DFT results

Within r²SCAN, ScAlO3 (scandium aluminate) (space group #148) (at T = 600 K) is found to have a frequency at which the normalised accumulated lattice thermal conductivity reaches 50% of 117 1/cm and a frequency at which the normalised accumulated lattice thermal conductivity reaches 90% of 359 1/cm.
Within r²SCAN, HfNb3O6 (space group #148) (at T = 600 K) is found to have a third-order force as a percentage of the second-order force for classical thermal displacements of 17, a four-phonon scattering as a percentage of all scattering of heat-carrying phonons of 5 and an off-diagonal contribution to lattice thermal conductivity in percent of 6.
face-centered cubic iridium was studied in r²SCAN, where its relative volume increase due to zero-point motion equals 0.21 % of volume, its V(300 K) equals 14.29 Å3/atom, its density at 300 K equals 22.33 g/cm^3, its static bulk modulus equals 377 GPa, its bulk modulus (0 K) equals 373 GPa and its bulk modulus (300 K) equals 366 GPa. When it is measured, the volume is 14.15 Å³/atom (diffraction), the density is 22.5 g/cm³ (cubic) and the bulk modulus is 363 GPa.
Within r²SCAN, SrBiO2I (space group #63) (at T = 300 K) is found to have a median MFP of heat-carrying phonons of 17 nm, a median phonon group velocity (heat-carrying modes) of 1.8 km/s and a median τ of heat-carrying phonons of 11 ps.
Within r²SCAN, Sr2P2TeO9 (space group #2) is found to have a cV(298 K) of 0.479 kJ/(kg K).
Within r2SCAN with spin–orbit coupling, Cu2ZnGeTe4 (space group I-4) (remark: The undoped crystal's own electrons and holes change the coefficient by 10 μV/K or more up to 10²⁰ per cm³ at 300 K, up to 10²⁰ at 600 K and up to 10²⁰ at 900 K, and the second set's often at heavier doping and lower temperature too. Those values, of which some even have their sign reversed, hang on the overlap, and on giving electrons and holes the same relaxation time. r2SCAN can close a real gap. HSE06 gives these bands a gap of 0.37 eV) is found to have an intrinsic carrier concentration at 300 K of 2.1e+19 per cm³, an intrinsic carrier concentration at 600 K of 4e+19 per cm³ and an intrinsic carrier concentration at 900 K of 7.3e+19 per cm³.
Within GGA-PBEsol, Fe8Ir (space group #139) is found to have an a-axis resistivity at 300 K of 11 μΩ·cm and a c-axis resistivity at 300 K of 12 μΩ·cm.
Within r²SCAN, Ni2Si (space group P-62m) is found to have an a-axis resistivity at 300 K of 16 μΩ·cm and a c-axis resistivity at 300 K of 10 μΩ·cm. In experiments on Ni2Si (orthorhombic, Pnma), the resistivity is 25 μΩ cm (approximate).